{"formula": "BiCu8Ga7O16", "sg": "P1, No. 1", "xc": "hybrid DFT (HSE06)", "calculated smallest direct gap [eV]": 2.03}
{"formula": "SrHfO3", "sg": "Pnma, No. 62", "lab value": "SrHfO3 (Pnma): band gap 6.1 eV (film, spectroscopic ellipsometry)", "xc": "hybrid DFT (HSE06)", "calculated smallest direct gap [eV]": 5.86, "bandgap calculated with spin–orbit coupling (SOC) [eV]": 5.76}